First-principles data

We ran optB88-vdW on cubic CoMn [Pm-3m] (ε_biax = +3.6% in the (110) plane) and found that its density of states within about 0.2 eV of the Fermi energy is 0.917 states/eV per atom, its Fermi-surface average of vF is 3.159 10⁵ m/s, its spin polarization P close to the Fermi level is 80.33 %, its maximum site-projected spin moment is 2.873 Bohr magnetons, its strain energy is 30.54 meV per atom and its ⟨σ∥⟩ (tension positive) is 11.04 GPa.
When TiRh7 [Fm-3m] is calculated with MS-B86bl, the density of states within about 0.2 eV of the Fermi energy is 0.817 states/eV per atom.
When hexagonal BaBr2 (+3% [1-100] uniaxial strain, lateral dimensions fixed) is calculated with PET-OMat-S+D3(BJ) (machine-learned potential), the strain energy is 4.164 meV per atom and the uniaxial stress (+ tensile, − compressive) is 1.261 GPa.
When corundum-type Ir2O3 is calculated with GGA-PBEsol, the electron effective mass m* is 2.25 m_e.
When tetragonal Al5N6Sc [P-4m2] (ε_biax = +0.8% in the (110) plane) is calculated with PET-MAD-S 1.6 (machine-learned potential), the strain energy is 1.217 meV per atom and the ⟨σ∥⟩ (tension positive) is 2.100 GPa.
We ran LDA on zincblende MgSe ((001) plane strained biaxially by +2.4%, remaining dimensions unchanged) and found that its computed Eg (direct) is 2.293 eV. Measurements on unstrained MgSe (zinc blende, F-43m) find a band gap of 4.05 eV (300 K).
When trigonal Al5GaN6 [P31m] is calculated with GGA-PBEsol, the atomic volume is 11 Å^3/atom.
We ran SevenNet-l3i5 (machine-learned potential) on tetragonal AcCsF4 [P4/mmm] (uniaxial [001] strain of +1%) and found that its atomic volume is 22 Å^3/atom.
When trigonal As2Ni2Ta [P-3m1] (at the lattice parameters of HfNi2As2) is calculated with GGA-PBEsol, the (ρλ)_c is 11.00 10⁻¹⁶ Ω m².
When B20 NiSi [P2_13] (+2.4% [001] uniaxial strain, lateral dimensions fixed) is calculated with r²SCAN, the density of states within about 0.2 eV of the Fermi energy is 0.316 states/eV per atom, the strain energy is 4.885 meV per atom and the uniaxial stress (+ tensile, − compressive) is 5.524 GPa.
We ran PET-OMat-S (machine-learned potential) on tetragonal AgPt8 [I4/mmm] and found that its lowest q = 0 optical phonon frequency ν_opt (minus sign if imaginary) is 87.86 cm^-1.
We ran GGA-PBEsol on Gd6As2PSb3 [C2/m] and found that its total magnetic moment per atom is 3.5 μB/atom.
We ran PBE0-1/3 on tetragonal AsB2P [I-42d] ((100) plane strained biaxially by +1.6%, remaining dimensions unchanged) and found that its computed Eg (direct) is 3.240 eV.
We ran GGA-PBEsol on rhombohedral Al2B2GaSb5 [R3m] (uniaxial [0001] strain of -1.5%) and found that its atomic volume is 24 Å^3/atom.
We ran PET-OMAD-S+D3(BJ) (machine-learned potential) on triclinic AsGa2InP2 [P1] and found that its atomic volume is 22 Å^3/atom.
When cubic PdSn2 [Fm-3m] (+3% [001] uniaxial strain, lateral dimensions fixed) is calculated with HSE, the density of states within about 0.2 eV of the Fermi energy is 0.341 states/eV per atom, the Fermi-surface average of vF is 11.30 10⁵ m/s, the strain energy is 5.926 meV per atom and the uniaxial stress (+ tensile, − compressive) is 3.053 GPa.
When orthorhombic BiNaO6Sn2 [Imm2] is calculated with SCAN+rVV10, the electron effective mass m* is 0.75 m_e.
When LuHfNbO6 [P-31c] is calculated with r²SCAN (remark: without LO-TO splitting), the highest Γ-point phonon frequency is 728 cm^-1.
When tetragonal Ba2ClLuO3 [P4/nmm] is calculated with r²SCAN, the heat of formation is -3.3 eV per atom.
When CuIn2SbSe2 [I-4m2] is calculated with GGA-PBEsol, the c44 is 25.94 GPa, the ν (Hill average) is 0.337, the polycrystalline longitudinal elastic wave velocity vl is 3.718 km s⁻¹, the aggregate shear-wave velocity VS is 1.844 km s⁻¹ and the θD^el is 204.4 K.
We ran MACE-MPA-0 (machine-learned potential) on tetragonal CoFe2 [I4/mmm] (P = 8 GPa) and found that its atomic volume is 11 Å^3/atom.
When trigonal HNaPRb [P3m1] is calculated with rMGGAC, the electron effective mass m* is 0.36 m_e.
When orthorhombic AuZnZr2 [Cmmm] is calculated with LDA (remark: doubtful: it includes the strain energy of another functional's geometry), the heat of formation is -0.4 eV per atom.
When triclinic Al2Cu2S2SeTe [P1] is calculated with r²SCAN+D3(BJ)-ATM, the heat of formation is -0.8 eV per atom.
When hexagonal Al6AuSi2 [P-62m] is calculated with rSCAN (remark: doubtful: it includes the strain energy of another functional's geometry), the heat of formation is 0.0 eV per atom.
We ran MS1 on monoclinic Al4P3Sb [P2_1] and found that its atomic volume is 21 Å^3/atom.
We ran r²SCAN on MgSnP2O8 [C2/m] (-1.5% biaxial strain in the (100) plane, other dimensions held) and found that its static εr is 7.
We ran GGA-PBEsol on cubic Mo2Nb [Fd-3m] and found that its density of states within about 0.2 eV of the Fermi energy is 1.240 states/eV per atom, its Hill shear modulus is 40.12 GPa, its aggregate Young's modulus Y (VRH) is 113.9 GPa, its c11 is 274.1 GPa, its c12 is 218.9 GPa and its c44 is 51.50 GPa.
When zinc-blende CdTe [F-43m] is calculated with PET-OMat-S+D3(BJ) (machine-learned potential), the atomic volume is 35 Å^3/atom. In the lab, it shows a volume of 34.01 Å³/atom (diffraction).
When TaW5 [Cmmm] is calculated with r²SCAN, the density of states within about 0.2 eV of the Fermi energy is 0.333 states/eV per atom, the orientationally averaged unscreened plasma frequency is 6.444 eV and the direction-averaged resistivity scaling figure of merit (ρ0λ) is 11.00 10⁻¹⁶ Ω m².
We ran r²SCAN on monoclinic In3S2Sc2Te4Y [C2] (remark: doubtful: the cell and its end members may not have kept one structure) and found that its YSc2In3Te6–YSc2In3S6 mixing energy (C2/m endmembers as reference) is 9.519 meV per atom.
When tetragonal In5P3Sb2 [I-4m2] is calculated with PET-OMAD-S (machine-learned potential), the atomic volume is 29 Å^3/atom.